[PBEsol] ordered AlP0.4As0.6 (I-4m2, no. 119), [100] axis strained uniaxially by +1%: static ε_r = 11.2
[PBEsol] HfSiC2 (P63mc, no. 186): electron effective mass = 0.51 mₑ
[SevenNet-0 (machine-learned potential)] TaNiSi (F-43m): bulk modulus B_0 = 159 GPa
[PBEsol0] CsPbBr2Cl (P4/mmm), +1.6% biaxial strain in the (100) plane: computed band-gap energy = 3.24 eV [experiment: unstrained CsPbBr2Cl (alloy, Pnma): band gap = 2.59 eV]